GaTl2Cs3O6 (C2/m), under biaxial strain of +1.5% in the (010) plane by DFT (r2SCAN) -> calculated smallest direct gap 1.586 eV
W7O6F30 (R-3) by hybrid DFT (HSE06) -> calculated smallest direct gap 4.617 eV
Cs2PoI6 (Fm-3m), +3% biaxial strain in the (110) plane by HSE12 -> calculated smallest direct gap 2.775 eV
WMgN2 (P6_3/mmc), under biaxial strain of +1% in the (0001) plane by MN12-SX -> calculated smallest direct gap 2.494 eV
stannite Cu2ZnSiTe4 (I-42m), +3% biaxial strain in the (110) plane by hybrid DFT (HSE06) -> calculated smallest direct gap 0.880 eV [measured: unstrained Cu2ZnSiTe4 (tetragonal, I-42m): band gap = 1.47 eV]
C12H28NiP2Se4 (P2_1/c), at 1.5 GPa by hybrid DFT (HSE06) -> calculated smallest direct gap 3.040 eV
SiClF3 (Cmc21), at 3 GPa by M06 -> calculated smallest direct gap 8.879 eV
Sc2In2P3F3 (C2), +3% uniaxial strain along [010] by hybrid DFT (HSE06) -> calculated smallest direct gap 1.434 eV, energy relative to the unstrained structure 2.531 meV/atom, uniaxial stress σ (positive in tension) 1.437 GPa
Al2In3B3P8 (P222), under biaxial strain of -1% in the (010) plane by hybrid DFT (HSE06) -> calculated smallest direct gap 1.142 eV
C2H6Zn (P2_1/c), fixed C2H6Hg cell by DFT (LDA) -> calculated smallest direct gap 4.088 eV
ZrHf3O8 (Amm2) by HISS -> calculated smallest direct gap 7.111 eV
AlN (F-43m), at 3 GPa by hybrid DFT (HSE06) -> calculated smallest direct gap 5.731 eV [measured: AlN (F-43m): smallest direct gap = 5.93 eV (film, spectroscopic ellipsometry)]
AlScGa2O6 (C2/m) by DFT-PBEsol -> calculated smallest direct gap 1.810 eV
SnCd4SiO8 (P2/m) by SOGGA11 -> calculated smallest direct gap 1.267 eV
InSbSiTe4, sheet, on the lattice of InSbGeTe4 by DFT-PBEsol -> calculated smallest direct gap 0.368 eV
Ga3Ir3Fe3Ti2Hf (Imm2) by DFT (r2SCAN) -> calculated smallest direct gap 0.268 eV
C20H13Br2Sb (P-1) by r2SCAN+D3(BJ) -> calculated smallest direct gap 3.092 eV
CuRbC2 (P4_2/mmc) by hybrid DFT (HSE06) -> calculated smallest direct gap 3.280 eV
Al2Ga4As3Sb3 (P3m1), under biaxial strain of -3% in the (0001) plane by N12-SX -> calculated smallest direct gap 0.580 eV
Al4CaBaSe4Te4 (C222), under uniaxial strain of +1.5% in the [010] direction by HSEsol -> calculated smallest direct gap 3.254 eV
Ba2ZnWO6 (Fm-3m) by hybrid DFT (HSE06) -> calculated smallest direct gap 4.601 eV
Ag2SO3 (P2_1/c) by DFT (r2SCAN) -> calculated smallest direct gap 2.559 eV [measured: optical gap = 3.31 eV (powder, UV-vis diffuse reflectance)]
CaC2 (I4/mmm), under biaxial strain of -3.6% in the (110) plane by GW (G₀W₀@PBE) -> calculated smallest direct gap 3.827 eV
vacancy-ordered double perovskite PtRb2Cl6, under biaxial strain of -0.5% in the (001) plane by DD-RSH-CAM -> calculated smallest direct gap 4.912 eV
NbBiSn2O6 (R3), under uniaxial strain of +1.5% in the [11-20] direction by mBJ -> calculated smallest direct gap 2.554 eV
cubic SrTiO3 (Pm-3m), -2.4% biaxial strain in the (111) plane by hybrid DFT (HSE06) -> calculated smallest direct gap 3.620 eV [measured: unstrained SrTiO3 (cubic perovskite, Pm-3m): smallest direct gap = 3.75 eV (Γ-Γ)]
Bi2Si3O9 (P6_3/m), at 2 GPa by hybrid DFT (HSE06) -> calculated smallest direct gap 4.986 eV
YbH4As2 (I4_1/amd) by DD-r2SCANH (remark: 4f levels left out) -> calculated smallest direct gap 3.405 eV
alpha-PbO2-type GeO2 (Pbcn), (010) in-plane biaxial strain of -3%, no out-of-plane cell relaxation by r2SCANh -> calculated smallest direct gap 4.719 eV [measured: unstrained GeO2 (rutile, P42/mnm): band gap = 4.68 eV]
CuScS2 (R-3m) by HSE03 -> calculated smallest direct gap 2.985 eV, hole effective mass (harmonic mean over directions) 0.476 m_e [measured: CuScS2 (P3m1): smallest direct gap = 2.3 eV (optical absorption)]
PF3 (Ama2) by M06-HF -> calculated smallest direct gap 13.59 eV
SnGe4Te5 (C2/m) by hybrid DFT (HSE06) -> calculated smallest direct gap 0.199 eV